Computed values

intermetallic HgPt3Al8 (Pm-3m) by DFT-HSE06 -> average volume per atom 18.0 Å³/atom
hafnium tin selenide (Hf3SnSe8) (P-3m1) by rVV10 -> average volume per atom 26.3 Å³/atom
scandium aluminum nitride (Sc5Al3N8) (Immm) by DFT-r2SCAN -> average volume per atom 10.3 Å³/atom
Lu2Si2O7 (C2/m), at 4 GPa by DFT-HSE06 -> average volume per atom 12.3 Å³/atom; vs lab value: Lu2Si2O7 (C2/m) at ambient pressure: volume = 12.51 Å³/atom (293 K, diffraction)
calcium manganese carbide (Ca3MnC4) (C2/m) by DFT-PBEsol -> average volume per atom 15.1 Å³/atom
SO2Cl2 (Fdd2) by HSE06+D3 (remark: doubtful: it relaxed to a cell whose proportions differ from the given one's by over 8%) -> average volume per atom 22.3 Å³/atom
Hf4ZrN4 (I4/m) by DFT-PBEsol -> average volume per atom 12.8 Å³/atom
titanium nitride (TiN) (R3m) by GFN1-xTB (tight binding) -> average volume per atom 9.5 Å³/atom; vs lab value: TiN (Fm-3m): volume = 9.51 Å³/atom (diffraction)
tin silicide (SnSi3) (P2/m) by GFN1-xTB (tight binding) -> average volume per atom 24.0 Å³/atom
Sc3In2Al2N7 (R-3m), +1% biaxial strain in the (0001) plane by DFT-HSE06 -> average volume per atom 10.9 Å³/atom
HgSiTe (Pmn2_1) by DFT (LDA) -> average volume per atom 24.7 Å³/atom
HfMo3S5Te3 (P3m1) by r²SCAN+D3(BJ) -> average volume per atom 21.1 Å³/atom
chromium sulfide (Cr6S) (P-31m) by DFT (LDA) -> average volume per atom 11.7 Å³/atom
intermetallic RuPt (P4/mmm) by r²SCAN-L -> average volume per atom 14.7 Å³/atom
intermetallic MgLaPt2Zn2 (P-3m1) by vdW-DF2 -> average volume per atom 21.3 Å³/atom
GeBiTe2Se (C2), (001)-plane biaxial strain: -1% by HSE06+D3(BJ) -> average volume per atom 29.6 Å³/atom
Sc2Co3Ga (R-3m), at 2.5 GPa by DFT-PBEsol -> average volume per atom 13.4 Å³/atom
intermetallic TiCo2Al2 (I4/mmm) by DFT-PBEsol -> average volume per atom 13.0 Å³/atom
intermetallic Ta4ZnPd5 (Cmmm) by HSE12 -> average volume per atom 15.8 Å³/atom
Rb2MgICl3 (Immm) by r²SCAN+D3(BJ)-ATM -> average volume per atom 33.3 Å³/atom
intermetallic BaPtZn (P6_3/mmc) by DFT-r2SCAN -> average volume per atom 26.0 Å³/atom
MgHg4S3Te2 (I-4m2) by PET-OMat-S (machine-learned potential) -> average volume per atom 30.2 Å³/atom
ZnAlInTiO6 (R3) by LDA+U -> average volume per atom 10.2 Å³/atom
yttrium titanium niobium germanide (Y2TiNbGe2) (P-4m2) by DFT-r2SCAN -> average volume per atom 21.1 Å³/atom
intermetallic LuCu4Au (F-43m) by DFT-HSE06 -> average volume per atom 14.8 Å³/atom
Y3RhZn2 (P4/mmm) by DFT-HSE06 -> average volume per atom 22.0 Å³/atom
Co4HfTaSi4 (Cmmm) by DFT (LDA) -> average volume per atom 12.4 Å³/atom
LuAlTa2O8 (Cmmm) by DFT-r2SCAN -> average volume per atom 11.5 Å³/atom
iridium nickel zinc boride (IrNi2ZnB) (P4/mmm) by DFT-HSE06 -> average volume per atom 11.7 Å³/atom
intermetallic Ba2Li (I4/mcm) by DFT-PBEsol -> average volume per atom 47.2 Å³/atom
intermetallic ScTiRh (P-62m) by DFT-r2SCAN -> average volume per atom 18.0 Å³/atom
Mn5Fe (P-62m) by HISS -> average volume per atom 9.8 Å³/atom